Calculated properties

Cs2LiBiF6 [Fm-3m]; HSE06; calculated VBM–CBM gap 6.25 eV
Li4Al3H12(BH4) [I-4, No. 82]; r2SCAN; enthalpy of formation -0.22 eV per atom
TbCuGa [Pnma, No. 62]; PBE; enthalpy of formation -0.52 eV per atom
LaScSb [I4/mmm, No. 139]; r2SCAN+rVV10; atomic volume 28.6 Å^3/atom
Zr3Be4Te [P-6m2, No. 187]; r2SCAN; net spin moment 0.00 μB/atom
calcium hafnium oxide (CaHfO3) [R3c, No. 161]; an optimally tuned hybrid (PBE-based, with a spin-orbit correction); calculated difference between the minimum direct gap and the fundamental gap with the optimally tuned hybrid functional 0.01 eV
RbGdPt4 [F-43m]; r2SCAN; atomic volume 19.5 Å^3/atom
C5H5NBrCl [P2_1/m, No. 11]; r2SCAN+rVV10; mass per unit volume 2.06 g/cm³; signed distance to the hull of all other phases (positive above) 237 meV per atom; atomisation energy per atom 4.58 eV per atom
FeAlIrO6 [P312, No. 149]; r2SCAN+U; mass per unit volume 6.86 g/cm³; signed distance to the hull of all other phases (positive above) 78 meV per atom; DOS(E_F) 0.09 per eV per atom
Pb3ZrO8 [R-3, No. 148]; r2SCAN; net spin moment 0.00 μB/atom
Fe3O2F5 [C2], transition: Néel; r2SCAN linear response, mean field; linear-response MFA antiferromagnetic transition temperature T_N 1017 K
ilmenite-type lithium metaniobate; PBE; atomic volume 11.5 Å^3/atom; vs experiment: volume = 11.26 Å³/atom (diffraction)
CsCuZrTe3 [Cmcm]; r2SCAN+rVV10; mass per unit volume 5.82 g/cm³; signed distance to the hull of all other phases (positive above) -33 meV per atom; atomisation energy per atom 4.04 eV per atom
Er7Au2Te2 [Imm2, No. 44]; PBE; enthalpy of formation -0.83 eV per atom
RbZn3As3 [Pm-3n, No. 223]; r2SCAN+rVV10; atomic volume 23.7 Å^3/atom
LiBS2O8 [Pc, No. 7]; r2SCAN; mass per unit volume 2.28 g/cm³; signed distance to the hull of all other phases (positive above) -22 meV per atom; atomisation energy per atom 4.81 eV per atom
ScTc [Pm-3m]; r2SCAN (remark: the magnetic order is undecided); net spin moment 0.50 μB/atom
Sc3PS3 [Pm-3m, No. 221]; r2SCAN+rVV10; net spin moment 0.00 μB/atom
Ba2SrIrO6 [C2/m, No. 12]; PBE; net spin moment 0.00 μB/atom
V2WO6 [P4_2/mnm, No. 136], double counting: following, kelvin: 600; PBEsol+DMFT at 600 K, paramagnetic; calculated energy gap of the paramagnetic state from dynamical mean-field theory 0.8 eV; largest dynamically screened local magnetic moment along a single axis in the paramagnetic phase (DMFT) 1.9 μ_B; maximum instantaneous local moment along a single axis (DMFT) 2.16 μ_B
RbAuBr3 [C2/m, No. 12]; r2SCAN+rVV10; bulk modulus K 18 GPa
AcOI2 [C2/m, No. 12]; r2SCAN+rVV10; bulk modulus K 23 GPa
TmPt4Ag [F-43m, No. 216]; r2SCAN (remark: 4f moments left out); net spin moment 0.00 μB/atom
cubic KPbCl3; HSE06; calculated VBM–CBM gap 2.66 eV